DFT results

Q: What does PBEsol give for SrCaMg4O6 (space group C2/m) (+0.5% biaxial strain in the (001) plane)?
A: The theoretical energy band gap is 3.25 eV.

Task: estimate the SCAN+rVV10 result for Ir₃Si (space group Fm3̄m).
Answer: theoretical energy band gap 0.00 eV

Task: estimate the HISS result for PtCu₅TaTi (space group Pmm2) (-3.6% biaxial strain in the (001) plane).
Answer: theoretical energy band gap 0.00 eV

Task: estimate the PBEsol result for Nb3Mo13 (space group Amm2) (-0.8% biaxial strain in the (001) plane).
Answer: theoretical energy band gap 0.00 eV

Task: estimate the HSE06 result for Ag₃Re₅ (space group Cmm2).
Answer: theoretical energy band gap 0.00 eV

Q: What does SOGGA give for CuMnLaP₂ (space group F222)?
A: The theoretical energy band gap is 0.00 eV.

Task: estimate the HSE06 result for V₂WCN₂ (space group I4/mmm).
Answer: theoretical energy band gap 0.00 eV

Task: estimate the HSE06 result for MnV₃Zn₂O₈ (space group R3̄m) (-0.75% biaxial strain in the (0001) plane).
Answer: theoretical energy band gap 0.00 eV

Task: estimate the M06-SX result for BeSe (beryllium selenide) (space group P3̄m1).
Answer: theoretical energy band gap 3.97 eV
When BeSe (F-43m) is measured, the band gap is 4.0 eV.

Task: estimate the r²SCAN result for LiCs₂NF₆ (space group Fm3̄m) (at 9 GPa).
Answer: theoretical energy band gap 3.09 eV

Q: What does HSE03 give for GaLuO₃ (space group Imma)?
A: The theoretical energy band gap is 5.06 eV.

Q: What does HSE06 give for BaIrIn2 (space group Cmcm)?
A: The theoretical energy band gap is 0.00 eV.

Q: What does B3PW91 give for AsS₂ (space group C2/m)?
A: The theoretical energy band gap is 1.93 eV.

Q: What does HSE06 give for FeScC₂ (space group Amm2) (on the lattice of ErFeC2)?
A: The theoretical energy band gap is 0.00 eV.

Q: What does v2-sregTM give for ScGe₂ (scandium digermanide) (space group Cmcm)?
A: The theoretical energy band gap is 0.00 eV.
In the lab, ScGe2 (Cmcm) shows a band gap of 0 eV (a metal, no gap).

Q: What does HISS give for Al₃Mo₂ (space group I4/mmm) (-1.2% biaxial strain in the (001) plane)?
A: The theoretical energy band gap is 0.00 eV.

Task: estimate the HSE06 result for ZrNa₂TeO₆ (space group R3̄).
Answer: theoretical energy band gap 4.72 eV

Task: estimate the HSE06 result for Cu₆SrF₈ (space group R3̄) (+1.5% biaxial strain in the (0001) plane).
Answer: theoretical energy band gap 1.90 eV

Task: estimate the B1WC result for SnGe₂ (space group C222₁).
Answer: theoretical energy band gap 0.55 eV

Task: estimate the HSE06 result for HgZn₂Co₃Zr₃ (space group Amm2) (Amm2 order with 33% unlike pairs).
Answer: theoretical energy band gap 0.00 eV

Q: What does LDA give for CuRb₅As₂ (space group R3̄m)?
A: The theoretical energy band gap is 0.21 eV.

Task: estimate the PBEsol result for TlPtPO6 (space group P312).
Answer: theoretical energy band gap 0.26 eV

Task: estimate the HSE03 result for Zn₂CuPdSr₄ (space group P6̄m2).
Answer: theoretical energy band gap 0.00 eV

Task: estimate the HSE06+D3 result for HfTeHI (space group R3m) (+2.25% shear strain between [1-100] and [0001]).
Answer: theoretical energy band gap 2.03 eV